Benchmark for rock-salt MgS (Fm-3m)

Bulk modulus. Calculations give 76.4 GPa with AM05, 74.67 GPa with MACE-MPA-0 (machine-learned potential), 85.28 GPa with PET-MAD-S 1.6+D3(BJ) (machine-learned potential), 82.2 GPa with r2SCAN0, 77.3 GPa with PET-MAD, Reuss's bound at 300 K, on a structure that the potential relaxed and DFT didn't, 79.6 GPa with HSE06 hybrid DFT, 65.25 GPa with revPBE, 83.26 GPa with DFT-LDA, 81 GPa with SCAN, 78.76 GPa with DFT (PBEsol), 80 GPa with r2SCAN meta-GGA, 74.09 GPa with DFT (PBE), 74.64 GPa with optB88-vdW and 79.8 GPa with PBE0. Measurements give 78.9 GPa.

Thermal expansion at 300 K. Calculations give 19.52 10⁻⁶/K with PET-OMAD-S (machine-learned potential), 14.21 10⁻⁶/K with DFT-LDA, 16.32 10⁻⁶/K with DFT (PBE), 15.9 10⁻⁶/K with PBEsol, quasi-harmonic to first order, 16.2 10⁻⁶/K with r2SCAN+rVV10, 14.94 10⁻⁶/K with DFT (PBEsol), 17.2 10⁻⁶/K with PBEsol, fully quasi-harmonic, 14.92 10⁻⁶/K with r2SCAN meta-GGA and 15 10⁻⁶/K with r2SCAN+rVV10, quasi-harmonic to first order. Measurements give 14.6 10⁻⁶/K (cubic).

Highest zone-center phonon (calculated without LO-TO splitting). Calculations give 210 cm⁻¹ with RPBE, 237 cm⁻¹ with r2SCAN meta-GGA, 233 cm⁻¹ with HSE06 hybrid DFT, 244.5 cm⁻¹ with DFT (PBEsol), 218 cm⁻¹ with BEEF-vdW, 226 cm⁻¹ with DFT (PBE), 239 cm⁻¹ with SCAN, 238.4 cm⁻¹ with PBE+D3, 240 cm⁻¹ with vdW-DF-cx, 252.4 cm⁻¹ with DFT-LDA, 233 cm⁻¹ with PBE0, 255.2 cm⁻¹ with PBE+D3(BJ), 222 cm⁻¹ with LAK and 213 cm⁻¹ with revPBE. In the lab it is 240 cm⁻¹ (infrared spectroscopy).

Formation energy. Calculations give -1.699 eV/atom with r2SCAN+rVV10, -1.453 eV/atom with AM05, -1.677 eV/atom with r2SCAN meta-GGA, -1.436 eV/atom with DFT (PBE), -1.622 eV/atom with LAK, -1.59 eV/atom with HSE06 hybrid DFT, -1.829 eV/atom with RPA@r2SCAN, -1.722 eV/atom with r2SCAN+D3, -1.627 eV/atom with vdW-DF3-opt2, -1.76 eV/atom with the RPA on formation and cohesion (on r2SCAN's orbitals), -1.492 eV/atom with DFT (PBEsol), -1.599 eV/atom with DFT-LDA, -1.604 eV/atom with PBE0 and -1.529 eV/atom with OFR2. Measurements give -347 kJ/mol, or -1.8 eV/atom (formation enthalpy, 298 K) and -84.39 kcal/mol, or -1.83 eV/atom (formation enthalpy, 298 K).

Static dielectric constant. Calculations give 15.1 with HSE06 hybrid DFT, 14 with PBE+D3, 18.4 with B3LYP, 12.9 with revPBE+D3, 14.3 with DFT-LDA, 14.46 with r2SCAN meta-GGA, 12.8 with HSE06+D3, 14.57 with DFT (PBEsol), 13.4 with PBEsol+D3(BJ)-ATM, 16 with DFT (PBE), 17.6 with RPBE, 14 with r2SCAN+rVV10, 15.1 with PBE0 and 14.2 with HSEsol. In the lab it is 11 (rock salt).

TO phonon. Calculations give 223 cm⁻¹ with DFT (PBE), 240 cm⁻¹ with vdW-DF-cx, 237 cm⁻¹ with vdW-DF3-opt2, 237 cm⁻¹ with optB86b-vdW, 245 cm⁻¹ with HSEsol, 186 cm⁻¹ with vdW-DF2, 233 cm⁻¹ with PBE0, 241 cm⁻¹ with r2SCAN-L, 252 cm⁻¹ with DFT-LDA, 233 cm⁻¹ with HSE06 hybrid DFT, 242 cm⁻¹ with DFT (PBEsol), 271 cm⁻¹ with revPBE+D3, 218 cm⁻¹ with BEEF-vdW and 236 cm⁻¹ with r2SCAN meta-GGA. In the lab it is 237 cm⁻¹ (NaCl type).

Electronic dielectric constant. Calculations give 5.01 with HSEsol, 5.536 with PBEsol+D3(BJ)-ATM, 5.539 with PBEsol+D3(BJ), 5.479 with DFT (PBEsol), 5.375 with DFT (PBE), 5.33 with revPBE, 5.59 with DFT-LDA, 4.9 with r2SCAN meta-GGA, 4.9 with PBE0, 5.31 with RPBE, 4.902 with r2SCAN+D3(BJ)-ATM, 5.22 with BLYP, 4.95 with HSE06 hybrid DFT and 5.449 with AM05. In the lab it is 5.11 (rock-salt) and 5.1 (rock salt).

Lattice constant a. Calculations give 5.241 Å with rVV10, 5.197 Å with PBE0, 5.179 Å with DFT (PBEsol), 5.129 Å with DFT-LDA, 5.122 Å with revPBE+D3, 5.198 Å with vdW-DF3-opt2, 5.27 Å with revPBE, 5.155 Å with PBE+D3, 5.184 Å with r2SCAN+D4, 5.197 Å with HSE06 hybrid DFT, 5.193 Å with AM05, 5.195 Å with r2SCAN meta-GGA, 5.225 Å with DFT (PBE) and 5.208 Å with LAK. Experiment gives 5.19 Å (cF8) and 5.203 Å (rock salt, 300 K, X-ray diffraction).

Cohesive energy. Calculations give 4.15 eV/atom with r2SCAN+rVV10, 3.81 eV/atom with RPA, on the r2SCAN structure, 4.01 eV/atom with r2SCAN meta-GGA, 4.02 eV/atom with AFQMC, on the r2SCAN structure, 3.72 eV/atom with DFT (PBE), 3.93 eV/atom with diffusion Monte Carlo, on the r2SCAN structure, 4.021 eV/atom with AFQMC, 4.02 eV/atom with AFQMC on cohesion (with the RPA's size correction), 3.81 eV/atom with the RPA on formation and cohesion (on r2SCAN's orbitals), 3.92 eV/atom with diffusion Monte Carlo on cohesion (with LDA's fixed nodes) and 3.74 eV/atom with the RPA on formation and cohesion (on PBEsol's orbitals). Experiment gives 185 kcal/mol, or 4.01 eV per atom (six-coordinate structure), 739 kJ/mol, or 3.83 eV per atom (heats of formation), 4 eV per atom (from formation heats) and 4.04 eV per atom (with the zero-point energy taken out).

Density. Calculations give 2.625 g/cm³ with DFT (PBE), 2.667 g/cm³ with rev-vdW-DF2, 2.67 g/cm³ with HSE06 hybrid DFT, 2.68 g/cm³ with r2SCAN+rVV10, 2.68 g/cm³ with r2SCAN+U+rVV10, 2.66 g/cm³ with r2SCANh, 2.71 g/cm³ with HSEsol, 2.696 g/cm³ with DFT (PBEsol), 2.8 g/cm³ with HSE06+D3 and 2.66 g/cm³ with r2SCAN meta-GGA. In the lab it is 2.66 g/cm³ (NaCl type), 2.68 g/cm³ (cubic, 298 K) and 2.7 g/cm³.